Computed values

DD-r2SCANH with spin-orbit coupling run on defect chalcopyrite ZnAl2Se4 finished: calculated energy band gap = 3.75 eV [measured: band gap = 3.52 eV (13 K, optical energy gap)]
DD-r2SCANH with spin-orbit coupling run on AgHg2AlS4 [I-4, #82] finished: calculated energy band gap = 1.70 eV
DFT-HSE06 run on MgNiBr4 [R-3m, #166] finished: calculated energy band gap = 3.52 eV
DFT-HSE06 run on Ca2V3O8 [C2/m, #12] finished: calculated energy band gap = 2.45 eV
DD-r2SCANH with spin-orbit coupling run on zircon-type LaVO4 finished: calculated energy band gap = 5.65 eV [measured: LaVO4 (monoclinic monazite, P21/c): band gap = 3.5 eV (powder)]
r2SCAN+rVV10 run on La3HgO [Pm-3m] finished: calculated energy band gap = 0.00 eV
G0W0 with spin-orbit coupling run on Ba3Lu2O6 [I4/mmm, #139] finished: calculated energy band gap = 4.11 eV
r2SCANh run on Sr3Nb2O8 [R-3m, #166] finished: calculated energy band gap = 5.77 eV
DFT-HSE06 run on RbLiMnTe2 [I-4m2, #119] finished: calculated energy band gap = 2.76 eV
DFT-HSE06 run on RbSc(SO4)2 [P-3m1, #164] finished: calculated energy band gap = 6.19 eV
r2SCANh run on Cd3PI3 [Pm, #6] finished: calculated energy band gap = 2.35 eV
DFT-HSE06 run on ordered BeSe0.5S0.5 [P-4m2, #115] finished: calculated energy band gap = 3.40 eV
TASK run on Na3InO3 [P21/c, #14] finished: calculated energy band gap = 3.56 eV
r2SCAN+rVV10 run on ZnGeAsP [I212121, #24] finished: calculated energy band gap = 1.19 eV
HSEsol run on La2SiN3 [Cmce] finished: calculated energy band gap = 0.00 eV
DFT-HSE06 run on BiSb3Se6 [P21/m] finished: calculated energy band gap = 0.83 eV
DFT-HSE06 run on SrV4O10 [P-1] finished: calculated energy band gap = 2.08 eV
DFT-HSE06 run on wurtzite ZnS finished: calculated energy band gap = 3.35 eV [measured: band gap = 3.91 eV (2H, 2 K, gap at Gamma)]
G0W0 with spin-orbit coupling run on Ga2SiTe [I-42d] finished: calculated energy band gap = 1.43 eV
DFT-HSE06 run on Bi2SbTe3 [P-3m1, #164] finished: calculated energy band gap = 0.00 eV
DD-r2SCANH with spin-orbit coupling run on Zr3SiO8 [P-43m, #215] finished: calculated energy band gap = 6.38 eV
DFT-HSE06 run on YScO3 [Ibca, #73] finished: calculated energy band gap = 5.62 eV [measured: YScO3 (phase not stated): band gap = 5.8 eV (film, co-sputtered on Ge)]
DFT-HSE06 run on KTaWO6 [Ima2] finished: calculated energy band gap = 4.76 eV
DFT-PBEsol run on Sc2Ni12P7 [P-6, #174] finished: calculated energy band gap = 0.00 eV
DFT-HSE06 run on Zn2SiS4 [I-4] finished: calculated energy band gap = 3.87 eV
DFT-HSE06 run on ZnBe3Te4 [P-43m, #215] finished: calculated energy band gap = 2.71 eV
PBE0 run on RaLu2O4 [Cmcm, #63] finished: calculated energy band gap = 5.17 eV
DFT-PBEsol run on BaCo2Ge2 [I4/mmm, #139] finished: calculated energy band gap = 0.00 eV
DFT-HSE06 run on Ag2BeSiTe4 [I-42m, #121] finished: calculated energy band gap = 0.88 eV
r2SCAN+U run on trirutile-type Li2MoF6 [P42/mnm] finished: calculated energy band gap = 1.80 eV
DFT-r2SCAN run on DyAlO3 [Pnma, #62] (remark: 4f levels left out) finished: calculated energy band gap = 6.39 eV
G0W0 with spin-orbit coupling run on scheelite-type AgTcO4 finished: calculated energy band gap = 2.98 eV